Formula  Space group  Case  experiment  Method  Remark  Result
In2AlPSb2  Imm2  -  -  HSE06 hybrid DFT  -  computed band-gap energy 0.9 eV
face-centered cubic iridium (110) surface  -  4.1 Å film  -  DFT (PBEsol)  doubtful  DOS within ~0.2 eV of EF 1.814 states/eV per atom
rock-salt strontium telluride  -  -  smallest direct gap = 3.6 eV (optical spectroscopy)  DFT (PBE)  -  computed band-gap energy 1.8 eV
Si7CGe6  R3m  neutral Vac_Si defect (site 3 of 7), 42-atom cell  -  WC  -  DOS within ~0.4 eV of EF 0.215 states/eV per atom